| Compound | Space group | Case | Theory | Remark | Result | experimental value |
|---|---|---|---|---|---|---|
| ZnSe | - | +2.25% biaxial strain in the (001) plane, other dimensions held | mBJ | - | mean electron mass 0.19 m_e | unstrained ZnSe (F-43m): electron mass = 0.16 m_e (zone-centre band edge, estimated for 0 K) |
| Hf₂TiC₃ | P3̄m1 | - | PET-MAD-S 1.6 (machine-learned potential) | - | energy of formation -1.1 eV/atom | - |
| TaGeC₂ | R3m | - | DFT (r2SCAN) | - | density of states within about 0.2 eV of the Fermi level 0.312 states/eV per atom; mean Fermi velocity 4.623 10⁵ m/s | - |
| GaAlSb2 | P-4m2 | at 2 GPa | DFT-PBEsol | - | change in volume -3.415 % | - |
| ScAlN2 | P3m1 | - | DFT-PBEsol | - | density 3.382 g/cm³; mean distance to the nearest neighbour 1.952 Å; lattice constant a 3.305 Å; lattice constant c 10.38 Å; mean distance from the Sc site to its 4 nearest neighbours 2.051 Å | - |
| MgLiBi | F4̄3m | - | PET-OMAD-S (machine-learned potential) | - | longitudinal speed of sound in a polycrystal 3.241 km/s; transverse speed of sound in a polycrystal 1.713 km/s; elastic Debye temperature 201.6 K | - |
| ScGaN₂ | P3m1 | -1.5% biaxial strain in the (0001) plane | hybrid DFT (HSE06) | - | computed band gap 3.7 eV | - |
| Sr4SO3 | Pm-3m | - | PET-OMAD-S+D3(BJ) (machine-learned potential) | doubtful: the cell and its end members may not have kept one structure | energy of mixing from SrO and SrS in the Fm-3m structure 223.6 meV/atom | - |
| rock-salt TiC | Fm3̄m | - | DFT (r2SCAN) | - | computed band gap 0.0 eV | - |
| Al₃NP₂ | P3m1 | - | DFT-PBEsol | without LO-TO splitting | top optical phonon 667 cm-1 | - |
| calcite (CaCO₃) | - | +1.6% biaxial strain in the (0001) plane | PET-OMAD-S (machine-learned potential) | - | volume 12 Å³/atom | unstrained CaCO3 (R-3c): volume = 12.27 Å³/atom (diffraction) |
| SiGe | P-3m1 | - | DFT-PBEsol | doubtful: the gap is so narrow that the bands may be crossed or inverted | computed smallest direct gap 0.059 eV | - |
| C | Fd3̄m | -1.6% biaxial strain in the (001) plane | AIREBO (force field) | - | volume 5 Å³/atom | unstrained C (Fd-3m): volume = 5.67 Å³/atom (323 K, diffraction) |
| AgAl₃ | P3̄m1 | - | PBE+D3(BJ) | - | volume 16 Å³/atom | - |
| Al₂AsSb | P4̄m2 | -0.75% biaxial strain in the (001) plane | DFT (LDA) | - | mean electron mass 0.12 m_e | - |
| BaPbO3 | R3m | - | DFT-PBE | - | volume 17 Å³/atom | BaPbO3 (C2/m): volume = 15.47 Å³/atom (diffraction) |